{"compound": "AlCu3S4", "space_group": "I-42m", "system": "under uniaxial strain of +2.25% in the [001] direction", "method": "PBEsol+DMFT", "largest lasting moment of a d shell in the paramagnet [μB]": 0.036, "largest instantaneous moment of a d shell [μB]": 0.486, "mass enhancement of the quasiparticles": 1.032}
{"compound": "CrAu2O2", "space_group": "P-3m1", "system": "(0001) in-plane biaxial strain of +1%, no out-of-plane cell relaxation", "method": "DFT-LDA", "calculated band gap [eV]": 0.00}
{"compound": "AlCuYCa", "space_group": "F-43m", "system": "in the CaYCuGa lattice", "method": "HSE06 hybrid DFT", "lowest optical phonon at the zone centre (negative if imaginary) [cm⁻¹]": 76.44}
{"compound": "GaAl7N8", "space_group": "Cmmm", "system": "+1% biaxial strain in the (001) plane", "method": "r2SCAN meta-GGA", "longest distance from Al to its first shell of neighbours [Å]": 2.067, "strain normal to the (001) plane [%]": -0.263}
{"compound": "Sn3Pd2", "space_group": "P-3m1", "system": "in the Pd2Ga3 lattice", "method": "SG4", "density of states within about 0.2 eV of the Fermi level [states/eV per atom]": 0.373}
{"compound": "Mg7CaO8", "space_group": "P3m1", "method": "r2SCAN0+SOC", "calculated band gap [eV]": 6.19}
{"compound": "LiNbO2", "space_group": "P63/mmc", "system": "-1% biaxial strain in the (10-10) plane", "experiment": "unstrained LiNbO2 (P63/mmc): volume 9.66 Å³/atom (diffraction)", "method": "r2SCAN meta-GGA", "volume [Å³ per atom]": 9.4}
{"compound": "V2AlC MAX phase", "space_group": "P63/mmc", "system": "+4.5% uniaxial strain along [1-100]", "experiment": "unstrained V2AlC (MAX phase, P63/mmc): band gap 0 eV (a metal, no gap)", "method": "DFT (PBEsol)", "calculated band gap [eV]": 0.00}
{"compound": "Pb2TiBaO6", "space_group": "P4mm", "method": "HSE06 hybrid DFT", "calculated band gap [eV]": 1.40}
{"compound": "Ra4TeSeF4", "space_group": "Cmmm", "method": "optB88-vdW", "remark": "doubtful: it includes the strain energy of another functional's geometry", "formation energy [eV per atom]": -3.17}
{"compound": "AlAgSTe", "space_group": "I212121", "method": "TASK", "mean electron effective mass [electron masses]": 0.27}
{"compound": "ordered Mg0.25Cd0.75S", "space_group": "R3m", "method": "DFT-LDA", "volume [Å³ per atom]": 23.5}
{"compound": "ordered In0.25Ga0.5Al0.25Sb0.75As0.25", "space_group": "P1", "method": "HISS", "calculated band gap [eV]": 1.31}
{"compound": "zinc-blende AlAs", "system": "(001) biaxial strain, ε = -1.5%", "experiment": "unstrained AlAs (F-43m): volume 22.67 Å³/atom (diffraction)", "method": "r2SCAN meta-GGA", "volume [Å³ per atom]": 22.5}
{"compound": "CdB2O4", "space_group": "Cccm", "system": "under uniaxial strain of -0.8% in the [100] direction", "method": "DFT (PBEsol)", "static dielectric constant": 11.2}
{"compound": "ordered Ge0.5Si0.5SSe", "space_group": "C2", "method": "DD-PBE0", "calculated band gap [eV]": 3.05}
{"compound": "Ga4InAgS4Se4", "space_group": "P-42m", "method": "TASK", "calculated band gap [eV]": 1.51}
{"compound": "CoAl2", "space_group": "Fm-3m", "method": "HSE06 hybrid DFT", "volume [Å³ per atom]": 14.6}
{"compound": "AlInMg3S6", "space_group": "R3m", "method": "HSE06+D3(BJ)", "formation energy [eV per atom]": -1.28}
{"compound": "Ba2GaSi", "space_group": "Amm2", "method": "DFT-LDA", "density of states within about 0.2 eV of the Fermi level [states/eV per atom]": 0.814, "mean Fermi velocity [10⁵ m/s]": 2.350}
{"compound": "MoZrW2S8", "space_group": "P3m1", "method": "rVV10", "bulk modulus [GPa]": 54}
{"compound": "TaPt2", "space_group": "Cmcm", "system": "+3% shear strain between [001] and [100]", "method": "r2SCAN+rVV10", "density of states within about 0.2 eV of the Fermi level [states/eV per atom]": 0.355}
{"compound": "ZnZrSi", "space_group": "P-6m2", "method": "DFT-LDA", "formation energy [eV per atom]": -0.62}
{"compound": "cubic Na3Sb", "space_group": "Fm-3m", "system": "+2.25% biaxial strain in the (001) plane, other dimensions held", "experiment": "Na3Sb (hexagonal, Na3As type, P63/mmc): band gap 1.1 eV (n-type)", "method": "rMGGAC", "calculated band gap [eV]": 1.44}
{"compound": "VIr3", "space_group": "Pm-3m", "method": "SCAN", "density of states within about 0.2 eV of the Fermi level [states/eV per atom]": 0.465, "mean Fermi velocity [10⁵ m/s]": 5.394}
{"compound": "Cu2BaAs2", "space_group": "P4/mmm", "method": "DFT (PBEsol)", "resistivity at 300 K [μΩ cm]": 27.9}
{"compound": "Ti2W4C3Si3", "space_group": "P3m1", "method": "DFT (PBEsol)", "lowest optical phonon at the zone centre (negative if imaginary) [cm⁻¹]": 51.16, "resistivity from phonons at 300 K (in the basal plane) [μΩ cm]": 48.39, "resistivity from phonons at 300 K (along c) [μΩ cm]": 1054, "electron-phonon coupling constant λ": 0.522, "electrons' mean free path at 300 K [nm]": 3.105}
{"compound": "In2BAl2Sb5", "space_group": "Imm2", "method": "PET-OMat-S (machine-learned potential)", "remark": "without LO-TO splitting", "highest zone-center phonon frequency [cm⁻¹]": 514}
{"compound": "Pt5V3", "space_group": "Amm2", "method": "r2SCAN+D3(BJ)", "remark": "doubtful: it includes the strain energy of another functional's geometry", "formation energy [eV per atom]": -0.52}
{"compound": "CoHf4Si", "space_group": "I422", "system": "in the Ta4CoSi lattice", "method": "HSE06 hybrid DFT", "calculated band gap [eV]": 0.00}
{"compound": "ordered Sc0.25Al0.75N", "space_group": "Amm2", "system": "(010) biaxial strain, ε = -1%", "method": "GW (G₀W₀@HSE06)", "calculated band gap [eV]": 4.56}
{"compound": "K2Na2SiCN4", "space_group": "Cm", "method": "PBEsol+D3(BJ)", "remark": "doubtful: it includes the strain energy of another functional's geometry", "energy of mixing from K4SiCN4 and Na4SiCN4 in the C2/m structure [meV/atom]": 49.25}